When cubic BaF2 (Fm-3m) is calculated with PBE+D3(BJ), the volume is 20.2 Å³ per atom. As measured, it has a volume of 19.86 Å³/atom (diffraction).

When trigonal BaAlGeH (P3m1) (-1% biaxial strain in the (0001) plane) is calculated with r2SCAN meta-GGA, the volume is 21.2 Å³ per atom. Experimentally, unstrained BaAlGeH (P3m1) has a volume of 21.32 Å³/atom (300 K, diffraction).

When trigonal ordered In₀.₅Al₀.₅N (P3m1) (+1.6% biaxial strain in the (0001) plane) is calculated with AM05, the volume is 13.3 Å³ per atom.

We ran rigid-ion Morse (force field) on cubic Sr₃MgO₄ (Pm3̄m) and found that its volume is 15.6 Å³ per atom.

When ceria (CeO₂) (at 6 GPa) is calculated with SevenNet-l3i5 (machine-learned potential), the volume is 13.2 Å³ per atom. Experimentally, CeO2 (Fm-3m) at ambient pressure has a volume of 13.19 Å³/atom (295 K, diffraction).

We ran DFT (PBE) on LaAl2Ge2 (P-3m1) and found that its volume is 23.0 Å³ per atom. In the lab, LaAl2Ge2 (P-3m1) shows a volume of 22.43 Å³/atom (diffraction).

We ran r2SCAN meta-GGA on TiAl3-type TaGa₃ and found that its volume is 15.6 Å³ per atom. In experiments on it, the volume is 16.05 Å³/atom (diffraction).

We ran DFT (PBE) on hexagonal ReB₂ (at 4 GPa) and found that its volume is 9.1 Å³ per atom. When ReB2 (P63/mmc) at ambient pressure is measured, the volume is 9.08 Å³/atom (diffraction).

When zinc-blende BP (at 6 GPa) is calculated with PET-MAD-S 1.6 (machine-learned potential), the volume is 11.3 Å³ per atom. Experimentally, BP (F-43m) at ambient pressure has a volume of 11.68 Å³/atom (diffraction).

When hexagonal Li3Sb (P63/mmc) is calculated with r2SCAN meta-GGA, the volume is 19.7 Å³ per atom. In the lab, it shows a volume of 19.88 Å³/atom (diffraction).

We ran DFT (PBEsol) on cubic AgRh₃ (Pm3̄m) and found that its volume is 14.3 Å³ per atom.

We ran DFT (PBEsol) on ZnSe (-2.4% uniaxial strain along [001]) and found that its volume is 22.2 Å³ per atom. Measurements on unstrained ZnSe (F-43m) find a volume of 22.55 Å³/atom (diffraction).